## CrVMo2O6 (space group R3, #146)
r2SCAN+U results
volume per atom: 10.9 Å³ per atom

## CaLu4ON4 (space group I4/mmm, #139)
r²SCAN results
volume per atom: 13.4 Å³ per atom

## EuIrGaSn (space group Amm2)
LDA results
volume per atom: 20.1 Å³ per atom

## galena (PbS)
r2SCANh results
volume per atom: 26.6 Å³ per atom
measured: volume = 25.86 Å³/atom (120 K, diffraction)

## K2Ba2OTe2 (space group I4/mmm, #139)
r²SCAN results
volume per atom: 36.4 Å³ per atom

## La3Ce4Th4 (space group I4/mmm, #139)
r²SCAN results
volume per atom: 30.7 Å³ per atom

## Tl2NbVBr6 (space group P21/m, #11)
r2SCAN+U+rVV10 results
volume per atom: 29.0 Å³ per atom

## SrLa4Bi4Te (space group I4/mmm, #139)
r²SCAN results
volume per atom: 37.1 Å³ per atom

## NaNdTe2 (space group Fd-3m)
GGA-PBE results
volume per atom: 33.8 Å³ per atom

## Fe5Be2P (space group Fmmm, #69)
r²SCAN results
volume per atom: 10.4 Å³ per atom

## K2MnF5 (space group P4/mmm, #123)
r2SCAN+U results
volume per atom: 17.1 Å³ per atom

## Ag3FeCl6 (space group P21/c, #14)
r2SCAN+U+rVV10 results
volume per atom: 21.1 Å³ per atom

## LuYF6 (space group P-6, #174)
HSE results
volume per atom: 13.2 Å³ per atom

## LiYbInPb (space group Pmmm, #47)
r²SCAN results
volume per atom: 24.7 Å³ per atom

## Ba3Cd2O4Br2 (space group I4/mmm, #139)
HSE results
volume per atom: 21.6 Å³ per atom

## Li5AlS4 (space group I-42m, #121)
GGA-PBE results
volume per atom: 17.4 Å³ per atom

## K2C7N10 (space group P1, #1)
r2SCAN+rVV10 results
volume per atom: 12.2 Å³ per atom

## SrCa2CrO5 (space group I4/mcm, #140)
GGA-PBE results
volume per atom: 13.7 Å³ per atom

## RbLaMg4As4 (space group C2/c, #15)
r²SCAN results
volume per atom: 25.6 Å³ per atom

## RbS (space group Cmce, #64)
r2SCAN+rVV10 results
volume per atom: 35.4 Å³ per atom
measured: RbS (R-3m): volume = 39.38 Å³/atom (diffraction)

## WIF2 (space group Cmcm)
r2SCAN+U+rVV10 results
volume per atom: 25.1 Å³ per atom

## CuZnPS4 (space group I-4)
GGA-PBE results
volume per atom: 19.5 Å³ per atom

## Sr2CdPb (space group Fm-3m, #225)
r²SCAN results
volume per atom: 33.6 Å³ per atom

## NaLa(CO3)2 (space group Pmc21)
GGA-PBE results
volume per atom: 13.3 Å³ per atom

## LiMn6Ge4Bi2 (space group Amm2, #38)
r²SCAN results
volume per atom: 18.0 Å³ per atom

## CrRu2O6 (space group P42/mnm, #136)
r2SCAN+U results
volume per atom: 10.3 Å³ per atom

## CoIr3 (space group Pm-3m, #221)
r²SCAN results
volume per atom: 13.5 Å³ per atom

## Na3MgNbO5 (space group P-1)
r²SCAN results
volume per atom: 11.1 Å³ per atom

## CdIn2S4 (space group Fd-3m)
r²SCAN results
volume per atom: 23.2 Å³ per atom
measured: volume = 22.48 Å³/atom (diffraction)

## Mg4Pt3H2 (space group I4/mmm, #139)
r²SCAN results
volume per atom: 13.1 Å³ per atom

## BeSc(SH)3S (space group P1, #1)
r2SCAN+rVV10 results
volume per atom: 16.1 Å³ per atom

## SrIr (space group Pnma, #62), nonmagnetic calculation
r²SCAN results
volume per atom: 27.8 Å³ per atom